Computed values

According to DFT-PBEsol, GaAl5P6 (Cm, monoclinic) has a lattice constant a of 20.07 Å, a lattice constant b of 3.868 Å, a lattice constant c of 6.691 Å, a density of 2.647 g/cm³, a mean distance to the nearest neighbour of 2.366 Å and a β of the conventional cell of 109.4 °.
At the PBE+D3 level, zinc silicon nitride (P3m1, trigonal) (remark: doubtful: it includes the strain energy of another functional's geometry) shows a formation energy of -0.7 eV per atom.
At the DFT (r2SCAN) level, strontiofluorite (strontium fluoride) shows a volume of 16 Å³ per atom. In the lab, it shows a volume of 16.26 Å³/atom (diffraction).
At the DFT (r2SCAN) level, VSnS4 (P2/m, monoclinic) (+1.6% [001] uniaxial strain, lateral dimensions fixed) shows a magnetic moment of 0.2 μB per atom.
According to DFT-PBEsol, rock-salt rubidium chloride (under biaxial strain of -1.5% in the (001) plane) has a volume of 34 Å³ per atom. Experimentally, unstrained RbCl (Fm-3m) has a volume of 35.60 Å³/atom (diffraction).
According to PET-MAD-S 1.6 (machine-learned potential), Hf3Al3C5 (P63/mmc) has a volume of 12 Å³ per atom.
According to DFT-PBE, Ru3IrCo3 (P3m1, trigonal) (-3% [0001] uniaxial strain, lateral dimensions fixed) has a mean distance to the nearest neighbour of 2.502 Å, a shortest distance from Ru to its first shell of neighbours of 2.491 Å and a longest distance from Ru to its first shell of neighbours of 2.672 Å.
At the HSE06@PBE level, WMo3Te8 (Pmm2, orthorhombic) (+2% uniaxial deformation along [001]) shows a calculated smallest direct gap of 1.277 eV.